Computed values

Calculations on Nb<sub>2</sub>V<sub>4</sub>MoMn (space group Cmmm) with BEEF-vdW (remark: doubtful: it includes the strain energy of another functional's geometry) yield an energy of mixing from Nb6MoMn and V6MoMn in the Cmmm structure of 39.60 meV/atom.
Calculations on a Pb-for-Ti substitution (6-fold site) in 413 MAX phase Ti<sub>4</sub>AlN<sub>3</sub> (4.17% Pb doping) with GGA-PBEsol yield a computed gap between filled and empty levels of 0.000 eV.
Calculations on a (0001)-oriented film of Mn<sub>2</sub>Bi<sub>3</sub> (roughly 9 Å in thickness, outermost Mn sites occupied by Cr) with GGA-PBEsol yield a magnetic moment of 1.34 μB/atom.
Experimentally, GaS (3-layer polytype, R-3m) has a band gap of 2.55 eV (film, room-temperature photoluminescence). With PBEsol0, we obtain for a Fe-for-S substitution in gallium(II) sulfide (space group R-3m) (1 out of 26) a computed widest gap near the Fermi level of 2.608 eV, a computed gap between filled and empty levels of 2.608 eV, a net spin moment of the cell of 2 μB and a largest spin moment on one atom of 2.961 μB.
Calculations on a neutral Pt interstitial in Sr<sub>3</sub>Pt<sub>4</sub>Al<sub>4</sub> (space group I-42m) (supercell size: 33 atoms, reference: pure elements) with GAM (remark: doubtful: it includes the strain energy of another functional's geometry) yield a formation energy of 0.99 eV.
Calculations on a neutral Se vacancy in a sheet of CaMgP2Se6 (30-atom cell) with HISS (remark: doubtful) yield an electron affinity of 3.70 eV.
With r²SCAN, we obtain for the Fe<sub>2</sub>Pd<sub>8</sub>Al(100) surface (space group C2/m) (thickness t = 6.6 Å) a mean distance to the nearest neighbour of 2.527 Å, a distance between the film's outermost nuclei of 5.153 Å and a shortest distance between two atoms of 2.469 Å.
Calculations on GaAl3P2As2 (space group Amm2) with PET-OMat-S (machine-learned potential) yield a shear modulus (Hill average) of 42.96 GPa, a Young's modulus (Hill average) of 107.5 GPa, a Poisson's ratio (Hill average) of 0.252, a Vickers hardness (empirical estimate) of 6.487 GPa, a longitudinal speed of sound in a polycrystal of 6.177 km/s and a transverse speed of sound in a polycrystal of 3.559 km/s.
With r²SCAN, we obtain for the Nb<sub>2</sub>VWC<sub>3</sub>(11-20) surface (space group R3m) (thickness t = 6.1 Å) a work function of 3.64 eV.
Calculations on a (10-10)-oriented film of V<sub>6</sub>Au (approximately 10 Å thick, {541} in cubic notation, with manganese replacing the outermost vanadium) with GGA-PBEsol yield a mean distance to the nearest neighbour of 2.392 Å, a height between the outermost atoms of 8.389 Å and a distance from a replaced site to the nearest atom of the rest of the film of 2.128 Å.
Calculations on YRu2Zn2C (space group P4/mmm) with HSE yield a bulk modulus of 170 GPa.
With r2SCAN+SOC, we obtain for the (10-11) surface of Ti2Au2C (space group R-3m) (5.2 Å film) (remark: doubtful: it includes the strain energy of another functional's geometry) a surface energy of 1.64 J/m2.
With r²SCAN, we obtain for a neutral Hf antisite on the Zr site in Hf<sub>2</sub>ZrN<sub>4</sub> (space group Cmcm) (supercell of 42 atoms) a computed widest gap near the Fermi level of 0.255 eV and a computed gap between filled and empty levels of 0.255 eV.
Calculations on a neutral Si vacancy in PtAl4Si (space group P4/mmm) (24-atom cell, from the pure elements) with r²SCAN yield a formation energy of 1.02 eV.
With PET-OMAD-S (machine-learned potential), we obtain for a Ge-for-Si substitution in MgRuRhSi (space group F-43m) (1 out of 8) a substitution energy of 0.71 eV.
With GAM, we obtain for the Ti<sub>2</sub>TaNbC<sub>4</sub>(110) surface (space group P4mm) (thickness t = 4.4 Å) a work function of 3.33 eV.
Calculations on the In<sub>4</sub>PAs<sub>3</sub>(100) surface (space group Pmn2<sub>1</sub>) (thickness t = 4.3 Å) with HSE yield a computed smallest direct gap of 2.320 eV.
Calculations on K4TlInCl6 (space group C2/m) with GGA-PBEsol yield a formation energy of -1.62 eV/atom.
Calculations on a Si-for-Ga substitution in Ta<sub>4</sub>GaC<sub>3</sub> (space group P6<sub>3</sub>/mmc) (25% Si doping) with DFT-LDA yield a density of states within about 0.4 eV of the Fermi level of 0.321 states/eV per atom.
With SG4, we obtain for Sc<sub>5</sub>RuAu<sub>4</sub> (space group P4/mmm) (remark: doubtful: it includes the strain energy of another functional's geometry) a formation energy of -0.75 eV/atom.
With HSE, we obtain for zinc-blende magnesium selenide (space group F-43m) a hole mass (harmonic mean over directions) of 0.533 m_e.
With GGA-PBEsol, we obtain for the Co<sub>8</sub>Si(110) surface (space group I4/mmm) (thickness t = 5.2 Å) a work function of 4.91 eV.
Calculations on La2NiAl4Ge2 (space group I4/mmm) with optB88-vdW yield a density of states within about 0.4 eV of the Fermi level of 0.472 states/eV per atom.
With TPSS, we obtain for Ir10CoAu (space group C2/m) (remark: doubtful: it includes the strain energy of another functional's geometry) a formation energy of 0.16 eV/atom.